DFT results

GaInN2 [Cmmm]
functional: DFT (PBE)
theoretical smallest valence-to-conduction band gap at the same k-point: 0.518 eV
experimental value: In0.5Ga0.5N (alloy, wurtzite, P63mc): band gap = 1.75 eV (film, 295 K, optical absorption)

ε-CoSi, +3.6% (001) biaxial strain
functional: DFT (PBEsol)
density: 6.543 g/cm3
mean nearest-neighbor separation: 2.280 angstrom
shortest Co nearest-neighbour distance: 2.280 angstrom
longest Co bond length in the first coordination shell: 2.765 angstrom
relative change in the (001) interplanar spacing: -2.467 %
experimental value: unstrained CoSi (B20, P213): density = 6.5 g/cm³

zinc-blende GaN [F-43m], +1.5% uniaxial strain along [111]
functional: revPBE
volume per atom: 12.5 Å^3/atom
experimental value: unstrained GaN (P63mc): volume = 11.52 Å³/atom (diffraction)

NbBr₄ [C2/m], (100) plane strained biaxially by +4.5%, remaining dimensions unchanged
functional: r²SCAN+D3(BJ)
theoretical energy band gap: 1.03 eV

Ni₆CSi₂ [P-62m]
functional: PET-OMat-S (machine-learned potential)
heat of formation: -0.28 eV atom⁻¹

WNbS₃Se [P3m1]
functional: PBE+D3(BJ)
lowest Γ-point phonon frequency excluding acoustic modes (imaginary reported as negative): 27.79 1/cm

VHfN₂ [Pmma], 67% unlike-species pairs, Pmm2 ordering
functional: DFT (PBE)
density: 10.26 g/cm3
mean nearest-neighbor separation: 2.181 angstrom

ZnMgO₂ [R3m], -1.2% (0001) biaxial strain
functional: revPBE+D3
ΔE vs. the undeformed cell: 2.343 meV atom⁻¹
average in-plane stress (tensile positive): -2.716 GPa

Si₂GeSn [Cm], [100] axis strained by +1%, remaining dimensions unchanged
functional: DFT (PBEsol)
mean nearest-neighbor separation: 2.440 angstrom
shortest Si nearest-neighbour distance: 2.339 angstrom
longest Si bond length in the first coordination shell: 2.606 angstrom

ZrTa3Nb4N8 [P3m1], +0.5% biaxial strain in the (0001) plane
functional: rev-vdW-DF2
density of states within about 0.4 eV of the Fermi energy: 0.235 states/eV per atom

rock-salt RbF, -3% (110) biaxial strain
functional: DFT (PBE)
effective mass of electrons: 0.48 m₀

LiBiHfPbO6 [F-43m], at 9 GPa
functional: hybrid DFT (HSE06)
theoretical smallest valence-to-conduction band gap at the same k-point: 2.356 eV

GaBSb₂ [P3m1]
functional: SevenNet-0 (machine-learned potential)
heat of formation: 0.26 eV atom⁻¹

GaBNP [Pm], at the lattice parameters of AlBNP
functional: DFT (PBE)
mean nearest-neighbor separation: 1.772 angstrom
average first-shell bond length around the Ga site: 2.040 angstrom

beta-Sn [I41/amd], +1% biaxial strain in the (001) plane
functional: GFN1-xTB (tight binding)
volume per atom: 22.6 Å^3/atom
experimental value: unstrained Sn (I41/amd): volume = 27.05 Å³/atom (diffraction)

VSn2S2Se4 [Cm], +2.25% biaxial strain in the (001) plane
functional: PBE+D3(BJ)
longest V bond length in the first coordination shell: 2.584 angstrom
relative change in the (001) interplanar spacing: -2.759 %